Benchmark for CeSeH (P63/mmc)

Lattice constant c
- calculated, PBEsol: 7.748 Å
- experiment: 7.948 Å

Lattice constant a
- calculated, PBEsol: 3.956 Å
- experiment: 4.064 Å